Computed values

PBE predicts that FeB-type TiSi [Pnma] (-3.6% uniaxial strain along [010]) has a lattice constant a of 6.649 Å, a b-axis length of 3.516 Å, a c-axis lattice parameter of 5.034 Å, a density ρ of 4.287 g/cm³, a nearest-neighbor distance averaged over all atoms of 2.466 Å and a shortest Si–neighbor distance in the first coordination shell of 2.374 Å. Experimentally, TiSi (Pnma) has a = 6.55, b = 3.64, c = 4.99 Å (published cell of synthetic TiSi, on the paper's own axes). Experimentally, unstrained TiSi (yeite, FeB type, Pnma) has a density of 4.24 g/cm³ (single crystal, calculated from EBSD cell and empirical formula).

PBE+D3(BJ) predicts that CuSnO2 [P4mm] has a volume of 15.3 Å³/atom.

PBEsol gives Li2SrTaNbO7 [P4/nmm] a volume of 11.7 Å³/atom.

MACE-MPA-0+D3(BJ) (machine-learned potential) gives 1T-HfS2 (remark: without LO-TO splitting) a highest phonon wavenumber at q = 0 (without LO–TO splitting) of 334 cm-1. Experiment gives HfS2 (P-3m1) a highest zone-centre phonon of 336 cm⁻¹ (single crystal, Raman scattering).

PBE predicts that Pb4Zn2SeTe5 [Pm] (-0.8% biaxial strain in the (010) plane) (remark: doubtful) has a mh* (harmonic average over directions) of 0.451 m0.

PBEsol predicts that MgSiPAs [R3m] (-1.5% biaxial strain in the (0001) plane) has a density of states within about 0.2 eV of the Fermi energy of 0.386 states/eV per atom, an average electron speed at the Fermi level of 3.789 10⁵ m/s, a strain energy per atom of 3.194 meV per atom and a half-trace of the in-plane stress tensor (compression negative) of -1.556 GPa.

revTPSS gives Co2HgCd [Fm-3m] (remark: not the ground state; doubtful: it includes the strain energy of another functional's geometry) a heat of formation of 0.46 eV per atom.

PET-OMat-S (machine-learned potential) predicts that 1:2 ordered perovskite Ba3MgNb2O9 (at 2.5 GPa) has a volume of 14.0 Å³/atom. As measured, Ba3MgNb2O9 (P-3m1) at ambient pressure has a volume of 13.64 Å³/atom (diffraction).

PBE+D3 predicts that rhombohedral Bi2Se3 [R-3m] (at 1.5 GPa) (remark: doubtful: the gap is so narrow that the bands may be crossed or inverted) has a calculated Eg (direct) of 0.144 eV. As measured, Bi2Se3 (tetradymite, R-3m) at ambient pressure has a band gap of 0.27 eV (298 K).

PBE predicts that a free-standing 2D crystal of FeCoSeTe (remark: doubtful) has a density of states within about 0.2 eV of the Fermi energy of 0.492 states/eV per atom.

PBE+D3(BJ) gives InGaSSe [P-6m2] a mh* (harmonic average over directions) of 0.384 m0, a Voigt–Reuss–Hill shear modulus of 16.94 GPa, an isotropic Young's modulus in the Voigt–Reuss–Hill (VRH) scheme of 42.93 GPa, a C11 of 80.90 GPa and a C12 of 24.60 GPa.

HSE06@PBE predicts that Zn4Se3Te [Cm] (+2% uniaxial strain along [010]) has a calculated Eg (direct) of 1.728 eV.

PBE+rVV10L predicts that KMgScN2 [P-4m2] (+1.6% uniaxial strain along [001]) has a strain energy per atom of 0.897 meV per atom and a uniaxial stress (+ tensile, − compressive) of 1.032 GPa.

LAK gives IrMoO5 [Amm2] a calculated VBM–CBM gap of 0.00 eV.

LAK predicts that NaFeSn2O6 [C2/c] (-1.6% biaxial strain in the (001) plane) (remark: not the ground state) has a largest local magnetic moment (spin contribution) of 4.157 μB.

LDA predicts that Al4SbAs3 [P3m1] has a heat of formation of -0.39 eV per atom.

PBE gives KSbO2 [R-3m] a density ρ of 4.691 g/cm³, a nearest-neighbor distance averaged over all atoms of 2.495 Å, a lattice constant a of 3.549 Å, a c-axis lattice parameter of 18.78 Å and an average of the 6 shortest interatomic distances from the Sb site of 2.399 Å.

HSE06@PBE predicts that a sheet of WSeTe has a VBM depth below vacuum of 4.95 eV.

HSE06 predicts that a free-standing 2D crystal of Zr4SSe7 has a VBM depth below vacuum of 6.19 eV.

revPBE gives GaAl3 [C2/m] a volume of 16.9 Å³/atom.

WC predicts that M-YTaO4 [C2/c] has a calculated VBM–CBM gap of 3.95 eV. Experiment gives it an optical gap of 5.0 eV (single crystal, absorption edge from Tauc plots of polarized transmittance).

LAK predicts that SrAl2TiO6 [R32] has a heat of formation of -3.10 eV per atom.

PBE predicts that CaGaSiH [P3m1] (on the lattice of CaGaGeH) (remark: doubtful) has a nearest-neighbor distance averaged over all atoms of 2.127 Å.

PET-OMat-S (machine-learned potential) predicts that HfNbC2 [C2/c] has a Voigt–Reuss–Hill shear modulus of 175.8 GPa, an isotropic Young's modulus in the Voigt–Reuss–Hill (VRH) scheme of 429.5 GPa, a highest Γ-point phonon frequency of the simulation cell of 648.0 cm-1 and a relative energy vs. Pmmn ordering of -1.528 meV per atom.